{"compound": "orthorhombic IrB2", "space_group": "Pmmn", "method": "HSE", "calculated band gap [eV]": 0.00}
{"compound": "Mg5CdO6", "space_group": "Amm2", "method": "r2SCAN50", "calculated band gap [eV]": 6.17}
{"compound": "trigonal Sn5Ge4Si3", "space_group": "P3m1", "method": "DFT-LDA", "calculated band gap [eV]": 0.00}
{"compound": "tetragonal RbCsGeBr2Cl2", "space_group": "I4mm", "method": "HSE", "calculated band gap [eV]": 1.84}
{"compound": "tetragonal LiZr5", "space_group": "P4/mmm", "method": "GGA-PBEsol", "calculated band gap [eV]": 0.00}
{"compound": "tetragonal Cu3YCa2", "space_group": "P4/mmm", "system": "using the Ca2YZn3 cell parameters", "method": "HSE", "calculated band gap [eV]": 0.00}
{"compound": "rhombohedral RbBrF6", "space_group": "R-3m", "method": "HSE", "calculated band gap [eV]": 5.36}
{"compound": "LaAgCdP2", "space_group": "P3m1", "method": "SCAN", "calculated band gap [eV]": 0.93}
{"compound": "rhombohedral Lu4Ba3O9", "space_group": "R3", "system": "+1.2% biaxial strain parallel to (10-10)", "experiment": "unstrained Lu4Ba3O9 (R3): band gap = 5.64 eV (powder, diffuse reflectance)", "method": "HSE", "calculated band gap [eV]": 4.94}
{"compound": "NbMoB2", "space_group": "Pmc21", "method": "HSE", "calculated band gap [eV]": 0.00}
{"compound": "BeH2", "space_group": "I-42d", "method": "r²SCAN", "calculated band gap [eV]": 5.14}
{"compound": "rhombohedral Ag3LiNa2C6", "space_group": "R32", "system": "+2.25% strain along [11-20], no Poisson relaxation", "method": "r²SCAN", "calculated band gap [eV]": 2.30}